{"compound": "Pb3SiGe8", "space_group": "P1", "method": "hybrid DFT (HSE06)", "calculated energy gap [eV]": 0.00}
{"compound": "Co3MnBa2Sb4", "space_group": "C222", "method": "hybrid DFT (HSE06)", "calculated energy gap [eV]": 0.00}
{"compound": "Ti2CuP3", "space_group": "P-4m2", "method": "DFT (PBEsol)", "calculated energy gap [eV]": 0.00}
{"compound": "rock-salt PbTe", "space_group": "Fm-3m", "method": "DFT-LDA", "calculated energy gap [eV]": 0.70, "measured": "band gap = 0.19 eV (rock salt, 4 K, earlier experiment)"}
{"compound": "ordered Zr0.25Ti0.75S2", "space_group": "P1", "method": "mBJ", "calculated energy gap [eV]": 0.75}
{"compound": "TiNbTa4", "space_group": "F-43m", "method": "hybrid DFT (HSE06)", "calculated energy gap [eV]": 0.00}
{"compound": "HfRb2BrI5", "space_group": "I4mm", "method": "DD-r2SCANH+SOC", "calculated energy gap [eV]": 3.84}
{"compound": "Ba2HfFeO6", "space_group": "Fm-3m", "method": "BEEF-vdW", "calculated energy gap [eV]": 0.00}